- 3R-molybdenum ditelluride: LDA cell volume per atom 23.9 Å³/atom [observed: MoTe2 (P63/mmc): volume 24.96 Å³/atom (diffraction)]
- lithium orthothiophosphate [No. 121], at 5 gigapascals: r²SCAN cell volume per atom 17.5 Å³/atom